Calculated properties

SiC (space group P-6m2) / GFN1-xTB (tight binding) / calculated band gap 2.25 eV; vs measured: SiC (4H polytype, P63mc): band gap 3.26 eV
RhV (space group P2/m, No. 10) / HISS / calculated band gap 0.00 eV
AgCoBa<sub>2</sub>C (space group P4/mmm, No. 123), at a pressure of 6 GPa / HSE06 / calculated band gap 0.00 eV
AlAg<sub>3</sub> (space group Pm-3m, No. 221), at the lattice parameters of Ag<sub>3</sub>In / SCAN / calculated band gap 0.00 eV
TcKRb<sub>2</sub>O<sub>4</sub> (space group I-4, No. 82), at a pressure of 5 GPa / HSE06 / calculated band gap 2.38 eV
ordered Mg<sub>1.25</sub>Cd<sub>0.75</sub>C (space group P-43m, No. 215) / HSE06 / calculated band gap 0.70 eV
BiSbSeTe<sub>2</sub> (space group R-3m, No. 166) / SCAN+rVV10 (remark: doubtful: the gap is so narrow that the bands may be crossed or inverted) / calculated band gap 0.07 eV
PdZrP (space group P-62m, No. 189) / vdW-DF-C09 / calculated band gap 0.00 eV